Crystal; Space group; Case; Method; Remark; Result; measured
RuFe7; #187; Cu on the Fe site (site 3 of 3), on 1 of 21 sublattice sites; GGA-PBEsol; doubtful: it relaxed to a cell whose proportions differ from the given one's by over 8%; substitution energy 0.94 eV; -
rutile titanium(IV) oxide(001) slab; #136; 7.4 Å thick layer; GGA-PBE; -; "mean distance to the nearest neighbour 1.879 Å; distance between the film's outermost nuclei 5.949 Å; shortest distance between two atoms 1.809 Å"; -
SnSi5Ge5C; #6; Sb on the Si site (site 1 of 5), on 1 of 10 sublattice sites; PET-OMAD-S (machine-learned potential); -; substitution energy -0.09 eV; -
BiSb3Te6; Pm; sheet, 1 layer; PBE+D3(BJ); -; computed smallest direct gap 0.942 eV; bulk BiSb3Te6 (alloy, R-3m): band gap 0.17 eV (FTIR absorption edge)
BiScSeTe2; -; neutral Bi vacancy in a sheet, 20-atom cell; revTPSS; doubtful; work function 5.38 eV; -
SnGe3(11-20) slab; #160; 6.3 Å layer with hydrogen surface passivation; r²SCAN; -; "distance between the film's outermost nuclei other than H 4.285 Å; shortest distance between two atoms other than H 2.442 Å"; -
TiHfSe4; -; isolated sheet; HSE; -; "computed widest gap near the Fermi level 0.656 eV; computed gap between filled and empty levels 0.656 eV"; -
Sb4Se3TeS2; #8; -; PBEsol+D3; -; energy of mixing from Sb4Se3Te3 and Sb4Se3S3 in the P-1 structure -15.41 meV/atom; -